Calculated properties

When MgTiN2 [R-3m] is calculated with DFT-r2SCAN, the calculated density is 4.26 g cm⁻³, the formation energy with respect to competing phases is -119 meV per atom and the atomisation energy per atom is 5.56 eV atom⁻¹. We ran PBE+U on NaMnAsPO7 [P1] and found that its calculated minimum vertical gap between the valence and conduction bands is 1.10 eV. We ran r2SCAN+U on perovskite TlMnO3 and found that its highest magnetic moment on any atom is 3.42 μ_B, its Js is 0.81 T, its unsigned degree of spin polarisation at EF is 73 % and its energy by which FM order is favored over the best competing order is 10 meV per magnetic atom. When BiRhCl6 [R-3] is calculated with r2SCAN+rVV10, the volume per atom is 23.7 Å³/atom. When Sr2NiSeO6 [Fm-3m] is calculated with DFT-r2SCAN, the highest magnetic moment on any atom is 1.60 μ_B, the Js is 0.00 T and the energy by which FM order is favored over the best competing order is -75 meV per magnetic atom. When MgZnO2 [I4_1/amd] is calculated with DFT-PBE, the calculated density is 5.11 g cm⁻³, the formation energy with respect to competing phases is 69 meV per atom and the atomisation energy per atom is 4.20 eV atom⁻¹. We ran DFT-r2SCAN on TaCl4 [C2/m] and found that its volume per atom is 26.2 Å³/atom. Measurements on it find a volume of 24.57 Å³/atom (diffraction). When AgNbI6 [C222_1] is calculated with r2SCAN+rVV10, the volume per atom is 37.2 Å³/atom. We ran r2SCAN+rVV10 on CuVBr4 [Cmcm] and found that its calculated density is 4.93 g cm⁻³, its formation energy with respect to competing phases is 36 meV per atom, its atomisation energy per atom is 3.36 eV atom⁻¹ and its density of states at the Fermi energy is 0.21 per eV per atom. We ran r2SCAN+rVV10 on LuCuOSe [P4/nmm] and found that its magnetic moment is 0.00 Bohr magnetons per atom. We ran r2SCAN0 on LiBeF3 [Pbca] and found that its volume per atom is 9.1 Å³/atom. We ran r2SCAN+rVV10 on InSb2S4Cl [C2/m] and found that its volume per atom is 24.3 Å³/atom. Experimentally, it has a volume of 24.32 Å³/atom (293 K, diffraction). When MgAlSi [Pnma] is calculated with DFT-r2SCAN, the magnetic moment is 0.00 Bohr magnetons per atom. We ran DFT-r2SCAN on LiCrSnO4 [Imma] and found that its volume per atom is 11.2 Å³/atom. When NaYb(CO3)2 [R-3] is calculated with DFT-r2SCAN (remark: the magnetic order is undecided), the magnetic moment is 0.00 Bohr magnetons per atom. When MgTi2Rh4Pd5 [P4/mmm] is calculated with DFT-r2SCAN, the volume per atom is 14.5 Å³/atom.